Formula & Space group & Case & Theory & Remark & Result & experiment \\
\hline
Ag2CdSiO4 & I-4 & - & DFT (LDA) & - & near-Fermi-level density of states (DOS, window half-width ≈ 0.2 eV) 0.044 states/eV per atom & - \\
cubic Ni7Si & Fm-3m, #225 & +2.4% uniaxial strain along [111] & DFT (LDA) & - & near-Fermi-level density of states (DOS, window half-width ≈ 0.2 eV) 1.417 states/eV per atom; spin polarization near E_F -49.99 %; highest spin magnetic moment among all atomic sites 0.454 μB & - \\
orthorhombic CuMgRbS2 & Cmme, #67 & - & AM05 & - & E_f -0.95 eV per atom & - \\
orthorhombic BeCs2Si & Cmcm, #63 & - & DFT-PBEsol & - & E_f 0.16 eV per atom & - \\
SrCuTeF & P4/nmm & - & DFT-HSE06 & - & theoretical minimum direct band gap 2.497 eV; directionally averaged hole effective mass (harmonic mean) 0.482 m₀ & - \\
tetragonal Co5MgZr4 & P4/mmm, #123 & - & EAM (force field) & - & lowest ω_opt(Γ) (< 0 if imaginary) 59.45 1/cm & - \\
BaIn2SnO6 & R-3 & - & DFT (LDA) & - & conduction-band effective mass 0.32 m₀ & - \\
hexagonal Bi5InTa3 & P6/mmm, #191 & -3% biaxial strain in the (10-10) plane, other dimensions held & DFT-r2SCAN & - & mean nearest-neighbor separation 3.007 Å; distance from bismuth to the closest atom in its first coordination shell 2.823 Å; d_max from Bi to its first coordination shell 3.321 Å & - \\
La4Pt3Zn & Pmm2 & - & DFT-PBEsol & - & lattice parameter a 3.968 Å; unit-cell parameter b 4.507 Å; cell length c 11.10 Å; mass density 10.09 g cm⁻³; mean nearest-neighbor separation 2.940 Å & - \\
ScInAlN3 & P3m1 & - & SevenNet-l3i5 (machine-learned potential) & without LO-TO splitting & ω_max(Γ) 757 1/cm & - \\
trigonal CdGeSe & P3m1, #156 & - & r2SCAN+rVV10 & doubtful: two programs disagree under rev-vdW-DF2 & cell length c 5.310 Å & - \\
GaAl3N2As2 & Cm & -1.5% biaxial strain in the (010) plane & PET-MAD-S 1.6 (machine-learned potential) & - & volume 15.5 Å3/atom & - \\
tetragonal ordered Mg0.25Zn0.75Co & P4/mmm, #123 & - & DFT-HSE06 & - & E_f -0.11 eV per atom & - \\
orthorhombic Cu2Se3 & Cmcm, #63 & - & mBEEF & - & near-Fermi-level density of states (DOS, window half-width ≈ 0.2 eV) 0.479 states/eV per atom & - \\
rhombohedral Ge2Hf2NiPt & R3m, #160 & on the lattice of Ti2PtNiGe2 & MACE-MPA-0 (machine-learned potential) & - & elastic constant C44 73.28 GPa; Voigt-Reuss-Hill Poisson ratio ν_VRH 0.365; longitudinal sound velocity v_l (polycrystalline) 5.269 km s⁻¹; transverse wave speed c_T in a polycrystalline solid 2.426 km s⁻¹; Debye temperature from elastic constants 318.4 K & - \\
CdGeP2 & Amm2 & - & DFT-r2SCAN & doubtful: it includes the strain energy of another functional's geometry & energy per atom referenced to the I-42d atomic arrangement 135.1 meV atom⁻¹ & - \\
Lu2SiSe & R-3m & - & DFT-HSE06 & - & E_f -1.37 eV per atom & - \\
rhombohedral H6RhY & R-3m, #166 & -2% uniaxial strain along [0001] & SevenNet-0 (machine-learned potential) & - & volume 8.8 Å3/atom & - \\
L10 RhTi & - & - & PET-OMat-S (machine-learned potential) & - & volume 15.0 Å3/atom & volume 14.95 Å³/atom (diffraction) \\
tetragonal ordered In0.5Al0.5Te & I4/mcm, #140 & started as I4/mcm & vdW-DF-cx & doubtful: it includes the strain energy of another functional's geometry & E_f -0.39 eV per atom & - \\
orthorhombic MgSe4Sn2Sr & Imma, #74 & Imma order with 62% unlike pairs & DFT-HSE06 & doubtful: it includes the strain energy of another functional's geometry & energy per atom referenced to the P2/m atomic arrangement -18.98 meV atom⁻¹ & - \\
trigonal Cr2PdSe6 & P-31m, #162 & at 2 GPa & PBEsol+SOC & - & near-Fermi-level density of states (DOS, window half-width ≈ 0.2 eV) 0.490 states/eV per atom; highest spin magnetic moment among all atomic sites 2.448 μB; largest absolute orbital contribution to an atom's magnetic moment 0.017 μB & - \\
LiCu2AgZrSe4 & P-42m & - & DD-RSH-CAM & - & theoretical band-gap energy 3.01 eV & - \\
monoclinic Cd2Hg2SeTe3 & Cm, #8 & - & PET-OMat-S (machine-learned potential) & - & E_f -0.32 eV per atom & - \\
cubic AgAl2Co & Fm-3m, #225 & at 2.5 GPa & DFT-r2SCAN & - & lattice parameter a 5.979 Å; mass density 6.861 g cm⁻³; mean nearest-neighbor separation 2.589 Å; distance from aluminum to the closest atom in its first coordination shell 2.589 Å; d_max from Al to its first coordination shell 2.589 Å; relative change in volume ΔV/V_0 -1.595 % & - \\
orthorhombic HfRh5 & Cmmm, #65 & - & r2SCAN+SOC & - & near-Fermi-level density of states (DOS, window half-width ≈ 0.2 eV) 1.083 states/eV per atom & - \\
tetragonal La2W & I4/mmm, #139 & - & HSE03 & - & volume 30.2 Å3/atom & - \\
CsLiHgTe2 & I-4m2 & - & DFT-HSE06 & - & conduction-band effective mass 0.16 m₀ & - \\
rhombohedral Cl2FLa & R3m, #160 & - & HSE06+D3 & doubtful: two programs disagree under rev-vdW-DF2 & cell length c 19.59 Å & - \\
Fe2Co2Pd4As3P & Fmm2 & +1.2% shear strain between [010] and [001] & DFT-PBEsol & - & near-Fermi-level density of states (DOS, window half-width ≈ 0.4 eV) 0.845 states/eV per atom; strain energy 0.171 meV atom⁻¹; σ_shear 0.357 GPa & - \\
trigonal CoNb2Ru7 & P3m1, #156 & - & HSEsol & - & theoretical band-gap energy 0.00 eV & - \\
monoclinic Co2Ge3 & C2/c, #15 & - & PET-OMat-S (machine-learned potential) & without LO-TO splitting & ω_max(Γ) 310 1/cm & - \\